cubic NiTi3 [Pm-3n], point defect Hf_Ti, 1 in every 24 substituted
functional: r²SCAN+SOC
electronic DOS in a window of about ±0.4 eV centered on the Fermi energy: 1.216 states/eV per atom

cubic IrFeRuSi [F-43m]
functional: HSE06
magnetization M: 1.22 μB/atom

tetragonal GaRhSr (101) [P4/nmm], slab thickness = 3.7 Å
functional: MVS
calculated energy band gap: 0.00 eV

trigonal SnPdLu [P31m], point defect Va_Sn (q = 0), 27-atom cell, chemical potentials of the pure elements
functional: r²SCAN+SOC
remark: doubtful: it includes the strain energy of another functional's geometry
formation enthalpy: 2.22 eV

orthorhombic In3La5O [Fmmm], point defect Fe_In (9-fold site), 1 in every 12 substituted
functional: r2SCAN
lattice constant a: 12.04 Å
cell parameter along the b axis: 12.39 Å
c lattice constant: 14.74 Å
per-atom volume change ΔV/V_0: -1.067 %

hexagonal Zn3Cu2Au3 [P-62m]
functional: PET-OMat-S (machine-learned potential)
V/N: 15.9 A^3/atom

tetragonal Rh6WMg [P4/mmm], point defect Mo_W, 1 in every 4 substituted
functional: r2SCAN
substitutional energy: 0.11 eV

ZrTaC2 [P3m1], neutral Zr vacancy (site 2 of 3), 36-atom cell, from the pure elements
functional: PET-MAD-S 1.6 (machine-learned potential)
formation enthalpy: 7.66 eV

orthorhombic magnesium telluride [Pmmn]
functional: LDA
calculated energy band gap: 2.16 eV
measured: MgTe (F-43m): band gap 3.67 eV (2 K)

triclinic GaAgP2Se5S [P1]
functional: rev-vdW-DF2
V/N: 23.3 A^3/atom

rhombohedral ordered Ga0.5Al0.5Bi [R3m]
functional: r²SCAN+SOC
electronic DOS in a window of about ±0.4 eV centered on the Fermi energy: 0.076 states/eV per atom

monoclinic ZrBa2Li2S5 (010) [C2/m], slab thickness = 6.0 Å
functional: r²SCAN+rVV10
ionization potential: 4.57 eV